Computed values

crystal	space group	functional	remark	calculated E_gap [eV]	expt.
Ho2O2Se	I4/mmm, #139	r²SCAN	4f levels left out	2.58	-
Ca4H6O	P42/nmc	HSE	-	4.17	-
Hg2Zn2TeS3	C2	G0W0 with spin-orbit coupling	-	1.35	-
CuY3SiS7	P63, #173	HSE	-	2.76	-
Be2Si2AsP3	C2	HSE	-	1.68	-
GaCu3S4	I-42m, #121	HSE	-	0.00	-
SiSeS	P21/c	HSE	-	3.69	-
Mn2PdB	Cmcm	r²SCAN	-	0.00	-
Sc4AsS3	R-3m	r²SCAN	-	0.00	-
Bi2GeTe4	R-3m, #166	HSE	-	1.01	band gap = 0.18 eV
KCs2AsBr6	Fm-3m, #225	HSE	-	3.67	-
bismuth disulfide (BiS2)	C2/m, #12	HSE	-	1.65	optical gap = 1.1 eV (at an unstated temperature, by UV-Vis-NIR spectroscopy)
V2Cu2CaO8	P21/c, #14	r2SCAN+U	-	1.96	-
Gd4Ga2O9	P21/c	HSE	-	5.23	-
beta-tin(II) selenide	-	HSE	-	0.48	SnSe (orthorhombic distorted rock salt): band gap = 0.9 eV (300 K, indirect)
Sc3TiO6	R3	r²SCAN	-	0.48	-